According to SevenNet-l3i5+D3(BJ) (machine-learned potential), Zn2HgTe3 [P1] (-2.4% uniaxial strain along [001]) has a volume per atom of 27.1 Å^3/atom.
At the PBEsol level, VIr3 [I4/mmm] shows a volume per atom of 13.7 Å^3/atom. Measurements on VIr3 (Pm-3m) find a volume of 13.83 Å³/atom (diffraction).
According to PBEsol, Pu2SOF2 [P-4m2] (P-4m2 order with 100% unlike pairs) has a volume per atom of 16.6 Å^3/atom.
According to MACE-MPA-0 (machine-learned potential), tetragonal BaFeLaMg2 [P4/mmm, No. 123] has a volume per atom of 29.3 Å^3/atom.
According to SevenNet-0 (machine-learned potential), trigonal MnO6SrTe [P312, No. 149] has a volume per atom of 14.0 Å^3/atom.
According to r²SCAN+rVV10, Y2CrPt3Si4 [P-4m2] has a volume per atom of 16.9 Å^3/atom.
According to PBEsol, GaAl2N3 [Imm2] has a volume per atom of 10.8 Å^3/atom.
At the r2SCAN level, NaHoO2 [R-3m] shows a volume per atom of 13.7 Å^3/atom.
At the r2SCAN level, monoclinic CoMnNi2Pd2 [P2/m, No. 10] shows a volume per atom of 12.7 Å^3/atom.
At the PBEsol level, CsCl-type AlFe shows a volume per atom of 11.5 Å^3/atom. When AlFe (Pm-3m) is measured, the volume is 12.32 Å³/atom (diffraction).
At the HSE06 level, hexagonal AsLu2Te [P63/mmc, No. 194] shows a volume per atom of 25.2 Å^3/atom.
At the r2SCAN level, hexagonal Cd3Ga3Ge2Pt [P-62m, No. 189] (under 9 GPa pressure) shows a volume per atom of 17.4 Å^3/atom.
According to r2SCAN, orthorhombic Au3Zn [Immm, No. 71] has a volume per atom of 16.7 Å^3/atom. Measurements on Au3Zn (Cmce) find a volume of 16.26 Å³/atom (diffraction).
According to MEAM (force field), CoNi4 [I4/m] has a volume per atom of 11.0 Å^3/atom.
According to PET-OMat-S (machine-learned potential), rhombohedral AgBC4N3P [R3m, No. 160] (+1.2% uniaxial strain parallel to [11-20]) has a volume per atom of 20.9 Å^3/atom.
At the LDA level, orthorhombic C2PbSi [Pmm2, No. 25] (under 2 GPa pressure) shows a volume per atom of 14.3 Å^3/atom.
At the r2SCAN level, cubic AlO6Pb2Ta [Fm-3m, No. 225] shows a volume per atom of 12.1 Å^3/atom.
According to HSE06, CCr2Ga MAX phase has a volume per atom of 10.7 Å^3/atom.
At the HISS level, trigonal Mo3Pt2Rh [P3m1, No. 156] shows a volume per atom of 15.0 Å^3/atom.
According to EAM (force field), Ta3Ni4 [I4/mmm] (+1% uniaxial strain along [100]) has a volume per atom of 13.5 Å^3/atom.
At the SG4 level, ZrTa2C [Cmmm] shows a volume per atom of 15.9 Å^3/atom.
According to PBEsol, tetragonal CoTa4W5 [P4/mmm, No. 123] has a volume per atom of 15.9 Å^3/atom.
At the PET-OMAD-S (machine-learned potential) level, trigonal Be3Hg3SeTe5 [P3m1, No. 156] (+1% uniaxial strain parallel to [0001]) shows a volume per atom of 27.1 Å^3/atom.
At the HSE06 level, tetragonal HfTa2Zn3 [P4/mmm, No. 123] shows a volume per atom of 16.6 Å^3/atom.